First-principles data

* pyrite-type osmium diselenide, (001) face, 11.9 Å film: PBEsol ionization potential 4.85 eV
* Ga2In2S2TeSe (P31m): PBE+D3(BJ) energy of formation -0.45 eV per atom
* Na2CuF4 (sodium copper fluoride) (P2_1/c), (010) face, 13.8 Å film: PBEsol mean distance to the nearest neighbour 2.004 Å, distance between the film's outermost nuclei 12.70 Å, shortest distance between two atoms 1.899 Å
* AlIn4P3Sb2 (R3m), (11-20) face, 4.3 Å film: LDA (remark: doubtful: it includes the strain energy of another functional's geometry) surface energy 0.54 J/m²
* YSc2InN4 (I-4m2), Zr substituting for Sc (site 1 of 2), 1 in 8: PBE substitution energy 0.31 eV
* Ni3FeAgLiO8 (R3m): PBEsol net moment 0.01 μB per atom
* ordered AlP0.5As0.5 (R3m), (11-20) face, 6.0 Å film: PBE mean distance to the nearest neighbour 2.382 Å, distance between the film's outermost nuclei 4.523 Å, shortest distance between two atoms 2.333 Å
* rutile tin dioxide, (100) face, 7.2 Å film: PBEsol ionization potential 8.00 eV [expt.: SnO2 (P42/mnm): ionisation energy 7.9 eV]
* carbon (R-3m), two-dimensional structure, 2 layers: LDA work function 4.57 eV [expt.: C (graphene, P63/mmc): work function 4.34 eV (monolayer, film)]
* Hf2TiSe6 (hafnium titanium selenide) (C2/m), two-dimensional structure, 1 layer: rev-vdW-DF2 electron affinity 5.44 eV
* SnSi4C3Ge2 (R3m): SevenNet-l3i5 (machine-learned potential) (remark: doubtful: it relaxed to a cell whose proportions differ from the given one's by over 8%) volume 15.5 Å³ per atom
* Ti3CN2 (Cmmm): rev-vdW-DF2 density of states within about 0.4 eV of the Fermi level 0.353 states/eV per atom
* GeCSi6 (R3): LDA density of states within about 0.4 eV of the Fermi level 0.151 states/eV per atom
* HfSnO4 (hafnium tin oxide) (P-3m1), chlorine on the oxygen site (next to 3 Sn), 1 in 16: LDA calculated widest gap near the Fermi level 1.878 eV, calculated gap between filled and empty levels 0.000 eV
* rock-salt hafnium carbide: PET-OMAD-S (machine-learned potential) volume 12.2 Å³ per atom
* CoNiGeSi (P21/m), (010) surface, 9.7 Å film: RPBE density of states within about 0.2 eV of the Fermi level 0.495 states/eV per atom